Computed values

| Crystal | Space group | Case | Theory | Remark | Result | experimental value |
|---|---|---|---|---|---|---|
| Nb5Se4 | I4/m | - | AM05 | doubtful: it includes the strain energy of another functional's geometry | energy of formation -0.74 eV/atom | - |
| ZrGe₅N₈ | No. 82 | - | PET-MAD-S 1.6 (machine-learned potential) | - | energy of formation -0.31 eV/atom | - |
| thortveitite-type Sc₂Si₂O₇ | - | at 2.5 GPa | PET-MAD-S 1.6 (machine-learned potential) | - | volume 11.3 Å³/atom | Sc2Si2O7 (C2/m) at ambient pressure: volume 11.47 Å³/atom (diffraction) |
| TiSnPtTe₆ | No. 8 | -2.4% biaxial strain in the (010) plane | r2SCAN+rVV10 | - | lattice constant a 14.73 Å; lattice constant b 4.043 Å; lattice constant c 8.873 Å; density 7.379 g/cm³; mean distance to the nearest neighbour 2.744 Å; shortest distance from Sn to its first shell of neighbours 2.868 Å | - |